Calculations on Ge2W in #139 with DFT (PBE) yield a lowest optical phonon at the zone centre (negative if imaginary) of 164.2 cm⁻¹.
Calculations on Mg in #12 with PET-OMat-S (machine-learned potential) yield a volume of 22.7 Å³ per atom. In the lab, Mg (P63/mmc) shows a volume of 23.79 Å³/atom (diffraction).
Calculations on Cd2FeGe2O7 in #113 with PBE+U yield a volume of 14.2 Å³ per atom.
Calculations on AlInO3 in #12 with SevenNet-0+D3(BJ) (machine-learned potential) yield a volume of 11.1 Å³ per atom.
Calculations on ordered HgSe0.5Te0.5 in #115 ([001] axis strained uniaxially by -4.5%) with MACE-MPA-0 (machine-learned potential) yield a volume of 33.7 Å³ per atom.
Calculations on hexagonal GaInO3 in #194 with DFT (PBE) yield a calculated smallest direct gap of 1.866 eV. Experimentally, GaInO3 (β-Ga2O3 type, C2/m) has a band gap of 3.3 eV (approximate).
Calculations on ZrTe2 in P-3m1 with WC yield a calculated band gap of 0.00 eV.
Calculations on AgAuPd2 in #12 with PET-OMat-S (machine-learned potential) yield a shear modulus (Hill average) of 41.42 GPa, a Young's modulus (Hill average) of 112.8 GPa, a Poisson's ratio (Hill average) of 0.362, a longitudinal speed of sound in a polycrystal of 3.835 km/s, a transverse speed of sound in a polycrystal of 1.783 km/s and an elastic Debye temperature of 234.8 K.
Calculations on ordered In0.75Ga0.25P in #217 with DFT (r2SCAN) yield a volume of 20.0 Å³ per atom.
Calculations on ordered NbMoSe2.5Te1.5 in #6 with DFT (LDA) yield a density of states within about 0.4 eV of the Fermi level of 0.413 states/eV per atom.
Calculations on Ti3Co2SiP2 in Cmcm with DFT (PBE) yield a volume of 13.1 Å³ per atom.
With DFT (PBEsol), we obtain for Al2NP in #156 ((0001)-plane biaxial strain: +1%) a lowest optical phonon at the zone centre (negative if imaginary) of 146.3 cm⁻¹.
With DFT (PBE), we obtain for wurtzite SeZn ((10-10)-plane biaxial strain: +2.4%) a volume of 24.3 Å³ per atom. When unstrained SeZn (P63mc) is measured, the volume is 22.39 Å³/atom (diffraction).
Calculations on MoNi in #123 ((001)-plane biaxial strain: +1.6%) with DFT (r2SCAN) (remark: without LO-TO splitting) yield a highest zone-center phonon of 229 cm⁻¹.
Calculations on ordered Al0.5In0.5N in #166 with DFT (PBE) (remark: doubtful: it includes the strain energy of another functional's geometry) yield a formation energy of -0.32 eV per atom.
Calculations on LiSbS2 in P3m1 with r2SCAN+D3(BJ) yield an electron effective mass of 0.89 electron masses.
With PBE+D3(BJ), we obtain for tetragonal AgI in #129 ((001)-plane biaxial strain: -1.5%) a lattice constant a of 4.325 Å, a lattice constant c of 6.399 Å, a density of 6.513 g/cm³, a mean distance to the nearest neighbour of 2.894 Å, a shortest distance from I to its first shell of neighbours of 2.894 Å and a longest distance from I to its first shell of neighbours of 2.894 Å. Measurements on unstrained AgI (β) find a density of 5.67 g/cm³ (β form or βγ mixture at ordinary temperature).
With DFT (PBEsol), we obtain for B6P in #166 ((10-10)-plane biaxial strain: +1%) (remark: without LO-TO splitting) a highest zone-center phonon of 1037 cm⁻¹.
Calculations on a 2D form of AgGaSSe (lattice parameters set to InGaSSe values) with HSEsol yield a calculated band gap of 0.00 eV.
With DFT (PBEsol), we obtain for ordered YGa0.5Al0.5N2 in #8 a hole mass (harmonic mean over directions) of 3.212 m_e.
Calculations on AgCo3 in #139 (moments aligned ferromagnetically) with DFT (PBE) yield a volume of 12.6 Å³ per atom.
Calculations on AlAsGaN in #156 with rev-vdW-DF2 yield a density of states within about 0.2 eV of the Fermi level of 0.151 states/eV per atom and a mean Fermi velocity of 3.913 10⁵ m/s.
With DFT (LDA), we obtain for AsBrCd2 in #160 (remark: without LO-TO splitting) a highest zone-center phonon of 219 cm⁻¹.
With PET-OMAD-S (machine-learned potential), we obtain for Cd4BeZnSe2Te4 in P3m1 a formation energy of -0.38 eV per atom.